Computed values

* PbSiC2 (P3m1): PET-OMat-S (machine-learned potential) volume per atom 14.4 Å3/atom
* EuTlSSe (#160): PBE (remark: doubtful) density of electronic states g(E) within roughly 0.2 eV on either side of the Fermi level 1.054 states/eV per atom, spin polarisation in the vicinity of the Fermi level 85.43 %
* TiO₂ (#154), +1.6% biaxial strain in the (0001) plane, other dimensions held: PET-OMAD-S (machine-learned potential) (remark: without LO-TO splitting) highest Γ-point phonon frequency 935 cm^-1; vs experiment: unstrained TiO2 (rutile, P42/mnm): highest zone-centre phonon 826 cm⁻¹ (B2g, highest Raman-active mode)
* Ti₃Zn (#25), -0.75% biaxial strain in the (001) plane: PBEsol unit-cell parameter a 2.758 Å, cell length b 4.622 Å, lattice parameter c 4.922 Å, density ρ 5.530 g/cm^3, mean nearest-neighbour distance 2.758 Å, minimum first-shell distance around Zn 2.758 Å
* CdSeMoO₆, nanosheet: PBEsol ionization energy 8.47 eV
* TlGa₃AlN₅ (#160): PET-MAD-S 1.6+D3(BJ) (machine-learned potential) c44 70.63 GPa, ν (Hill average) 0.283, aggregate compressional wave velocity V_P 6.495 km/s, polycrystalline shear wave velocity 3.574 km/s, elastic Debye temperature θ_D 516.0 K
* hcp Ag (P63/mmc): vdW-DF (remark: without LO-TO splitting) highest Γ-point phonon frequency 155 cm^-1
* bcc V, at 1.5 GPa: WC volume per atom 12.9 Å3/atom; vs experiment: V (Im-3m) at ambient pressure: volume 13.73 Å³/atom (diffraction)
* Al (#230): LDA density of electronic states g(E) within roughly 0.2 eV on either side of the Fermi level 0.735 states/eV per atom
* MoSe₂, nanosheet, +2% uniaxial strain in its plane, at right angles to a shortest lattice vector: PBE ionization energy 5.36 eV
* Co₄AlGe (#187): PBE total magnetic moment per atom 0.50 μB/atom
* PbSi₄C₅ (#160): r2SCAN harmonic average of the effective mass of holes over crystal directions 0.618 m₀
* PbBi₂Te₄, nanosheet: WC E_vac − E_CBM 4.43 eV
* CaNi5 (P6/mmm): PBEsol enthalpy of formation -0.07 eV/atom
* HfWN₂ (#187), +1.2% uniaxial strain along [0001]: PBEsol density of electronic states g(E) within roughly 0.2 eV on either side of the Fermi level 0.152 states/eV per atom, mean Fermi velocity ⟨v_F⟩ 2.806 10⁵ m/s, E(ε) − E(0) 2.494 meV per atom, uniaxial stress σ (positive in tension) 6.661 GPa
* ThGe₂ (#141), -1.5% biaxial strain in the (001) plane: PBEsol density of electronic states g(E) within roughly 0.2 eV on either side of the Fermi level 0.503 states/eV per atom, E(ε) − E(0) 3.983 meV per atom, average of the two in-plane principal stresses (tension taken as positive) -2.143 GPa